Simulation summary

## Al₂In₃P₂As₃ in R3m, no. 160
HSE06 results
remark: without LO-TO splitting
maximum zone-center phonon frequency (no LO-TO splitting): 438 cm-1

## Mg2HgSeTe2 in Cm
MACE-MPA-0 (machine-learned potential) results
E_form: -0.74 eV/atom

## SiGe₃ in R3m, no. 160, (0001) biaxial strain, ε = -1.5%
r2SCAN results
ε_zz (z normal to the (0001) plane): 0.530 %

## GeCu₂O₄ in Fddd, no. 70, (110) biaxial strain, ε = +2%
AM05+U results
highest spin moment of any atom: 0.648 Bohr magnetons
experiment: GeCu2O4 (I41/amd): ordered moment = 0.89 μB (for Cu, roughly, at 2 K, by neutron diffraction, on a powder)

## Pt₃MnO₆ in Cmmm, no. 65
r2SCAN+rVV10 results
remark: not the ground state
magnetic moment per atom: 0.50 Bohr magnetons per atom

## HfCoGe2 in P4/nmm, +3% biaxial strain in the (110) plane
PBEsol results
cell volume per atom: 16.0 Å3/atom

## Ir₂GeSb in Pmc2₁, no. 26
PET-OMAD-S (machine-learned potential) results
remark: without LO-TO splitting
maximum zone-center phonon frequency (no LO-TO splitting): 266 cm-1

## Sn₄SSe₇ in P3m1, no. 156
optB86b-vdW results
hole effective mass m_h* harmonically averaged over directions: 0.496 mₑ

## PbO₂ in I4₁/amd, no. 141
PBEsol results
DOS within ~0.4 eV of E_F: 0.784 states/eV per atom

## Li8Po3Te in Pm-3m
HSE06 results
cell volume per atom: 24.2 Å3/atom

## Sc8SiC5 in I-4
LDA results
calculated band gap: 0.00 eV

## H₄SnNCl₃ in R3, no. 146, under an applied pressure of 1.5 GPa
r2SCAN+D3(BJ) results
cell volume per atom: 17.9 Å3/atom

## Ni₂IrPtSi₂ in P3m1, no. 156
PBEsol results
E_form: -0.53 eV/atom

## Mo₂Hf₂CN₂ in Imm2, no. 44
PET-OMat-S (machine-learned potential) results
Voigt–Reuss–Hill shear modulus: 128.9 GPa
isotropic Young's modulus in the Voigt–Reuss–Hill (VRH) scheme: 328.5 GPa
Poisson's ratio (Voigt–Reuss–Hill average): 0.274
isotropic aggregate V_P: 6.042 km/s
transverse wave speed c_T in a polycrystalline solid: 3.373 km/s
elastic Debye temperature θ_D: 484.0 K

## ZnSr₄O₅ in I4, no. 79
LDA results
m_e*: 0.35 mₑ

## SiP in P-3m1, +1% biaxial strain in the (0001) plane
r2SCAN+D3(BJ) results
unit-cell parameter a: 3.555 angstrom
cell length c: 7.542 angstrom
crystallographic density D_x: 2.376 g/cm³
mean NN distance: 2.268 angstrom
minimum first-shell coordination distance d_min of P: 2.268 angstrom
first-shell P bond distance (max.): 2.268 angstrom
experiment: unstrained SiP (Cmc21): density = 2.4 g/cm³ (powder)

## SnNa₂MgSSe₃ in Cm, no. 8
HSE06 results
remark: doubtful
hole effective mass m_h* harmonically averaged over directions: 1.106 mₑ

## Sn₂ZrSe₄Te₂ in P3m1, no. 156, (0001)-plane biaxial strain: +1.5%, cell clamped out of plane
r2SCAN+D3(BJ) results
lowest optical-branch frequency at the BZ center (negative for an imaginary mode): 15.45 cm-1

## RuOsBaO₆ in P312, no. 149
TASK results
DOS within ~0.2 eV of E_F: 0.498 states/eV per atom
highest spin moment of any atom: 0.022 Bohr magnetons

## SnCd₄SiO₈ in P2/m, no. 10
OFR2 results
m_e*: 0.16 mₑ

## Ru₂VSi in Fm3̄m, no. 225, under an applied pressure of 7.5 GPa
r2SCAN results
remark: not the ground state
cell volume per atom: 12.5 Å3/atom

## hcp Fe in P6₃/mmc, no. 194, (112̄0) biaxial strain, ε = +0.75%
EAM (force field) results
elastic strain energy: 0.263 meV per atom
⟨σ_∥⟩ (tension positive): 0.457 GPa

## TiTa₂C₃ in P4/nmm, no. 129
PET-OMat-S (machine-learned potential) results
cell volume per atom: 10.9 Å3/atom

## GaCuPdIr in F4̄3m, no. 216
HSE06 results
c44: 107.8 GPa
Poisson's ratio (Voigt–Reuss–Hill average): 0.334
isotropic aggregate V_P: 4.836 km/s
transverse wave speed c_T in a polycrystalline solid: 2.417 km/s
elastic Debye temperature θ_D: 339.1 K

## InAu₃Sc₄ in R3̄m, no. 166, (101̄0) biaxial strain, ε = -2%
PBEsol results
cell volume per atom: 19.2 Å3/atom

## IrBa₂O₄ in I4/mmm, no. 139, -0.5% strain applied along the [110] axis
r2SCAN results
DOS within ~0.2 eV of E_F: 0.501 states/eV per atom
elastic strain energy: 0.210 meV per atom
stress along the uniaxial loading direction (positive for tension): -0.887 GPa

## CrBa₂SbO₆ in Fm3̄m, no. 225, (111) biaxial strain, ε = -0.75%
r2SCAN results
lowest optical-branch frequency at the BZ center (negative for an imaginary mode): 133.0 cm-1

## BeCd₃S₃Te in R3m, no. 160
r2SCAN+rVV10 results
calculated band gap: 1.54 eV

## ZrS₂ in R3̄m, no. 166, under an applied pressure of 1 GPa
rev-vdW-DF2 results
cell volume per atom: 22.4 Å3/atom

## Sn₂Mg₂Sr in I4/mmm, no. 139
optB86b-vdW results
E_form: -0.31 eV/atom

## La₂O₂Se in P3̄m1, no. 164
r2SCAN results
unit-cell parameter a: 4.089 angstrom
cell length c: 7.166 angstrom
crystallographic density D_x: 6.222 g/cm³
mean NN distance: 2.549 angstrom
minimum first-shell coordination distance d_min of O: 2.402 angstrom
first-shell O bond distance (max.): 2.443 angstrom
experiment: a = 4.07, c = 7.124 Å (diffraction)

## AuAgCs₂Te₂ in P6̄m2, no. 187
BEEF-vdW results
Voigt–Reuss–Hill shear modulus: 11.80 GPa
isotropic Young's modulus in the Voigt–Reuss–Hill (VRH) scheme: 29.83 GPa
c11: 49.54 GPa
c12: 23.12 GPa
c13: 7.82 GPa
c33: 27.43 GPa